calcium ferrite-type NaScTiO4, oxygen-site fluorine by the study of a defect in HSE06 (on r2SCAN+rVV10's structures) -> HSE06 dopant donor ionization energy EC − ED 0.52 eV
4H polytype of SiC containing 10^19.95 Al dopant atoms/cm³ after growth at 1600 °C in a 10^−1 bar hydrogen ambient with anion share 1 by VASP (PBEsol) (remark: hydrogen from H2 or its compound with the anion, whichever gives it the lower chemical potential) -> log₁₀ of the valence-band hole concentration in cm⁻³ 19.32, common logarithm of the compensating charge per cubic centimetre 15.25, dopant supersaturation -0.144 eV
Ca2O(OH)2 [P-3m1] by HSE06 -> theoretical Eg^dir 5.65 eV
copper Σ = 11 (113) coincidence-site-lattice boundary containing titanium by VASP (PBEsol) -> work of separation 3.56 J m-2, GB segregation energy -0.293 eV per solute, segregation energy of the most weakly bound solute -0.293 eV, expansion normal to the grain boundary 0.598 Å
TbAl2Si2 [No. 164] by r²SCAN -> enthalpy of formation -0.4 eV per atom
Li2SrGe [Pmmn] by PBE -> crystallographic density Dx 3.11 g/cm3, decomposition energy ΔEd (compound minus competing phases) -29 meV/atom, cohesive energy (E_coh) 2.57 eV per atom, electronic DOS g(EF) 0.12 per eV per atom
Nb-doped WS2 (10^20.4 cm⁻³) grown at 700 °C with an anion share of 0.85 by VASP (PBEsol) (remark: an upper limit) -> common logarithm of the compensating charge per cubic centimetre 12
beta-MoGe2(001) slab [No. 139] by PET-MAD (on structures that it relaxed, not DFT) -> activation energy for dissociative chemisorption of NH3(g) (ML potential energies and geometries) 0.38 eV, MLIP activation barrier Ea for dissociation of adsorbed NH3 at MLIP-optimized geometries 1.18 eV
Mg3Ir8Tl4Sn3 [P4/mmm] by r²SCAN -> average volume per atom 18 Å3/atom
Ta4SiSb2 [No. 140] by r²SCAN -> crystallographic density Dx 12.49 g/cm3, decomposition energy ΔEd (compound minus competing phases) 31 meV/atom, cohesive energy (E_coh) 6.29 eV per atom, electronic DOS g(EF) 0.59 per eV per atom
K4Na5Lu9O18 [No. 164] by r²SCAN -> crystallographic density Dx 7.00 g/cm3, decomposition energy ΔEd (compound minus competing phases) 3 meV/atom, cohesive energy (E_coh) 5.76 eV per atom
GaAs doped to 10^17.3 cm⁻³ with magnesium, grown at 770 °C in 10^−4 bar of hydrogen with the anion chemical potential a fraction 0.37 of the way from the anion-poor to the anion-rich limit, and subsequently annealed at 600 °C by HSE (33% exact exchange) defect energies in mass action (remark: in holes, at the solubility limit) -> base-10 logarithm of the doping limit per cm³ 18.55
CsNaWO4 [No. 82] by r²SCAN -> average volume per atom 23 Å3/atom
CsNO2(110) slab [No. 44] by r2SCAN+rVV10 -> specific surface energy 0.1 J m-2
PtZn(210) slab [No. 221] by r²SCAN -> specific surface energy 1.5 J m-2
LaZrBi [No. 139] by r2SCAN+rVV10 -> average volume per atom 29 Å3/atom
KAsF6 [No. 148] by r²SCAN -> enthalpy of formation -2.6 eV per atom
Rb2SbF5 [No. 63] by HSE06 -> theoretical E_gap 6.1 eV
Y2GeI2 [No. 166] by DD-r2SCANH with spin-orbit coupling -> Eg^dir − Eg (DD-r2SCANH) 0.53 eV
Si–CH2–Si(O)(O) dimer capped with NC– (left) and –F (right) at a strain of −1% by PBE -> combined strain and steric hindrance energy 1.22 eV per dimer, ionization potential (IP) 6.34 eV
KAs4O6Cl [No. 42] by HSE06 -> theoretical Eg^dir 2.25 eV
YThP2(10-14) slab [No. 166] by PET-MAD (on structures that it relaxed, not DFT) -> activation energy for dissociative chemisorption of H2(g) (ML potential energies and geometries) 0.82 eV
Ta4N5(130) slab [No. 87] by PBE -> WF 3.2 eV
diamond (111) with mixed Cl/F/H termination (1/3 ML each) under −1.75% strain by VASP (PBE) -> ΔE_graft 0.997 eV per site, ionisation energy 6.01 eV, EA 1.86 eV
Mo2N [I41/amd] by r2SCAN+rVV10 -> average volume per atom 12 Å3/atom; vs expt.: volume 11.76 Å³/atom (diffraction)
SrZrPt2 [No. 59], treated as non-magnetic by r2SCAN+rVV10 -> average volume per atom 22 Å3/atom
Ba2La2Cu13 [R-3m] by r²SCAN -> crystallographic density Dx 6.07 g/cm3, decomposition energy ΔEd (compound minus competing phases) 52 meV/atom, cohesive energy (E_coh) 3.74 eV per atom
Ca3ScGe4 [Pmm2] by r²SCAN -> average volume per atom 23 Å3/atom
Li2Si2O5 [No. 37] by r2SCAN+rVV10 -> net magnetization 0.0 μB per atom
a hole in rutile SnO2 at strains of −1% and 0% by our DFT code (PBEsol+U) -> polaron stabilization energy 0.920 eV, activation energy for hopping 0.478 eV, optical ionization energy 2.40 eV
γ-NaAlO2 by r²SCAN -> net magnetization 0.0 μB per atom
MnBrCl [No. 25] by r2SCAN+rVV10 -> decomposition energy ΔEd (compound minus competing phases) 79 meV/atom